{"compound": "Cu₂TeBr₆", "space_group": "R3̄, #148", "method": "HSE06+D3", "computed direct band gap [eV]": 2.596}
{"compound": "ordered CsCd₀.₅Mg₀.₅IBr₂", "space_group": "I4/mmm, #139", "method": "DD-r²SCANH", "computed direct band gap [eV]": 3.436}
{"compound": "InSrClBr₂", "space_group": "P2₁/m, #11", "system": "(001) in-plane biaxial strain of -2.4%", "method": "HSE12s", "computed direct band gap [eV]": 3.588}
{"compound": "SrGeNb₂O₈", "space_group": "C2/m, #12", "method": "SOGGA11-X", "computed direct band gap [eV]": 8.062}
{"compound": "Al₂NP", "space_group": "Pmn2₁, #31", "method": "r²SCANh", "computed direct band gap [eV]": 1.215}
{"compound": "K2PdCl4", "space_group": "P4/mmm", "method": "hybrid DFT (HSE06)", "computed direct band gap [eV]": 3.206, "observed": "optical gap = 1.83 eV (single crystal, 8 K, optical absorption)"}
{"compound": "Ag2ZnPbS4", "space_group": "I-4", "method": "hybrid DFT (HSE06)", "computed direct band gap [eV]": 0.842, "direction-averaged hole mass mh (harmonic mean) [m_e]": 0.322}
{"compound": "LaFr₃F₆", "space_group": "I4/m, #87", "method": "DFT-PBEsol", "computed direct band gap [eV]": 5.083}
{"compound": "Sr₂SeS₂", "space_group": "C2/m, #12", "method": "hybrid DFT (HSE06)", "computed direct band gap [eV]": 2.218}
{"compound": "α-SnSe", "space_group": "Pnma", "system": "-0.8% uniaxial strain along [100]", "method": "hybrid DFT (HSE06)", "computed direct band gap [eV]": 1.313, "observed": "unstrained SnSe (orthorhombic layered, Pnma): smallest direct gap = 1.06 eV (single crystal, 300 K, spectroscopic ellipsometry)"}
{"compound": "Ruddlesden-Popper SnBa₂O₄", "system": "+3% shear, axes [001] and [100]", "method": "hybrid DFT (HSE06)", "computed direct band gap [eV]": 4.802, "energy difference ΔE with respect to the unstrained lattice [meV atom⁻¹]": 2.116, "shear stress [GPa]": 1.382}
{"compound": "SnCuIrHf", "space_group": "I4̄m2, #119", "method": "hybrid DFT (HSE06)", "computed direct band gap [eV]": 1.395}
{"compound": "CdZn3Se2Te2", "space_group": "Pm", "system": "-3.6% biaxial strain in the (010) plane, other dimensions held", "method": "hybrid DFT (HSE06)", "computed direct band gap [eV]": 1.638, "avg. in-plane stress (+ = tension) [GPa]": -5.030}
{"compound": "ordered Mg₀.₅Cd₀.₂₅Hg₀.₂₅Te", "space_group": "P3m1, #156", "method": "DD-r²SCANH", "computed direct band gap [eV]": 1.435}
{"compound": "ordered Cd₀.₇₅Zn₀.₂₅S₀.₂₅Te₀.₇₅", "space_group": "R3m, #160", "method": "B1WC", "computed direct band gap [eV]": 1.105}
{"compound": "BiNa₂Cs", "space_group": "Pmmn, #59", "system": "-1.5% uniaxial strain parallel to [010]", "method": "hybrid DFT (HSE06)", "computed direct band gap [eV]": 0.429}
{"compound": "HgInF₃", "space_group": "Pm3̄m, #221", "method": "hybrid DFT (HSE06)", "computed direct band gap [eV]": 4.159}
{"compound": "AgCs₂Br", "space_group": "P4/mmm, #123", "method": "hybrid DFT (HSE06)", "computed direct band gap [eV]": 1.833}
{"compound": "ordered Ga₀.₆Al₀.₄As₀.₈Sb₀.₂", "space_group": "R3m, #160", "method": "HSE03", "computed direct band gap [eV]": 0.510}
{"compound": "Au₃RbS₂", "space_group": "P3̄m1, #164", "system": "lattice parameters set to RbAu₃Se₂ values", "method": "WC", "computed direct band gap [eV]": 2.272}
{"compound": "Na₂TeO₄", "space_group": "I4/mmm, #139", "method": "DFT-PBEsol", "computed direct band gap [eV]": 1.946}
{"compound": "ordered Sc₀.₅Ga₀.₅N", "space_group": "Cm, #8", "system": "-1% uniaxial strain parallel to [010]", "method": "DD-r²SCANH", "computed direct band gap [eV]": 3.468}
{"compound": "ordered PbZnS₁.₅Te₀.₅", "space_group": "P3m1, #156", "method": "hybrid DFT (HSE06)", "computed direct band gap [eV]": 1.571, "direction-averaged hole mass mh (harmonic mean) [m_e]": 0.339}
{"compound": "ordered Mg₀.₅Zn₀.₅O", "space_group": "R3m, #160", "method": "r²SCAN0", "computed direct band gap [eV]": 4.453, "observed": "Mg0.5Zn0.5O (alloy, P63mc): band gap = 4.5 eV (film)"}